First-principles data

1. orthorhombic Ti$_2$HfCN$_2$ (Immm, orthorhombic), (010) surface plane, 6.6-Å-thick slab: r2SCAN near-Fermi-level density of states (DOS, window half-width ≈ 0.2 eV) 0.293 states/eV per atom
2. MgZn3O4 (Pm), neutral O interstitial, 32-atom cell: PBE0@PBE theoretical widest gap in the density of states around E$_F$ 4.096 eV, theoretical energy separation between the highest filled and lowest empty states 4.096 eV; vs experiment: MgZn3O4 (alloy, P63mc): band gap 3.83 eV (film, optical absorption)
3. monoclinic W$_3$S$_5$Te (Cm, monoclinic): HSE06@PBE theoretical minimum direct energy gap 2.186 eV
4. tetragonal GeSiC$_2$ (P-4m2, tetragonal), In replacing Ge (In$_\text{Ge}$), 1 in every 8 substituted: r2SCAN (remark: doubtful) net spin magnetic moment per cell 0.374 μ_B, largest atomic spin magnetic moment 0.031 μ_B
5. orthorhombic MgZnSn$_4$O$_{10}$ (Amm2, orthorhombic), Sb replacing Sn (Sb$_\text{Sn}$) (site 1 of 2), 1 in every 12 substituted: PBE (remark: doubtful) substitutional energy 1.2 eV
6. trigonal AlIn$_2$Ga$_3$As$_6$ (P31m, trigonal), (10-10) surface plane, 6.1-Å-thick slab: HSE06@PBE valence band maximum below the vacuum level 5.5 eV
7. B2PSb (P3m1), (11-20) surface, 6.9 Å film: PBE theoretical band gap 0.5 eV
8. In2SeS, sheet: RPBE (remark: doubtful) E$_{vac}$ − E$_{CBM}$ 4.6 eV
9. L11 NiCu (R-3m), (11-20) surface, 6.2 Å film: optB88-vdW near-Fermi-level density of states (DOS, window half-width ≈ 0.2 eV) 1.265 states/eV per atom
10. rhombohedral InAl$_3$O$_6$ (R3, rhombohedral), Zr replacing Al (Zr$_\text{Al}$) (site 1 of 3), 1 in every 12 substituted: r²SCAN+rVV10+SOC (remark: doubtful: it includes the strain energy of another functional's geometry) substitutional energy 2.1 eV
11. monoclinic HfPtS$_4$ (C2/m, monoclinic), 2D slab, 1-layer: rev-vdW-DF2 E$_{vac}$ − E$_{CBM}$ 5.4 eV
12. BSb (F-43m), (110) surface, 7.4 Å film: r2SCAN valence band maximum below the vacuum level 4.9 eV
13. trigonal Fe$_3$CoPtNi (P3m1, trigonal): EAM (force field) (remark: without LO-TO splitting) top zone-centre optical mode 296 1/cm
14. monoclinic Co$_2$NiCl$_5$Br (Cm, monoclinic): rev-vdW-DF2 volume per atom 20 Å³/atom
15. orthorhombic Mg$_4$ZnO$_5$ (Immm, orthorhombic), (001) surface plane, 7.5-Å-thick slab: PBEsol mean NN distance 2.033 Å, film thickness measured between the outermost atomic centers 5.873 Å, shortest interatomic distance d$_{min}$ 1.995 Å
16. rock-salt tin monotelluride (Fm-3m, cubic), neutral antisite Sn on the Te sublattice (Sn$_\text{Te}$), Te-rich environment, 32 atoms per supercell: PET-OMat-S (machine-learned potential) E$_{form}$ 1.8 eV
17. orthorhombic Sc$_3$InN$_4$ (Cmmm, orthorhombic), neutral In-site vacancy (V$_\text{In}$), simulation box of 32 atoms: PBE (remark: doubtful) net spin magnetic moment per cell 0.003 μ_B, largest atomic spin magnetic moment 0.000 μ_B
18. Hf$_3$Se$_2$S$_3$Te, 2D slab: PBE theoretical band gap 0.7 eV
19. monoclinic Bi$_2$GaSbTe$_6$ (Cm, monoclinic): PBEsol volume per atom 31 Å³/atom
20. hexagonal carborundum (P6$_3$/mmc, hexagonal), neutral Si-site vacancy (V$_\text{Si}$), simulation box of 48 atoms: PBEsol (remark: doubtful) near-Fermi-level density of states (DOS, window half-width ≈ 0.4 eV) 0.215 states/eV per atom
21. GaAlO3 (R-3), (11-20) surface, 4.9 Å film: PBE mean NN distance 1.845 Å, film thickness measured between the outermost atomic centers 4.250 Å, shortest interatomic distance d$_{min}$ 1.764 Å
22. r-boron nitride, 2D slab, 1-layer: non-SCC DFTB+LJ (tight binding) effective mass of electrons 0.53 mₑ
23. cubic rubidium hexachloroplumbate(IV) (Fm-3m, cubic): HSEsol theoretical widest gap in the density of states around E$_F$ 3.393 eV, theoretical energy separation between the highest filled and lowest empty states 2.358 eV
24. CsCl-type LiAg (Pm-3m, cubic), (110) surface plane, 17.6-Å-thick slab: PBE+D3 (remark: doubtful) near-Fermi-level density of states (DOS, window half-width ≈ 0.2 eV) 0.327 states/eV per atom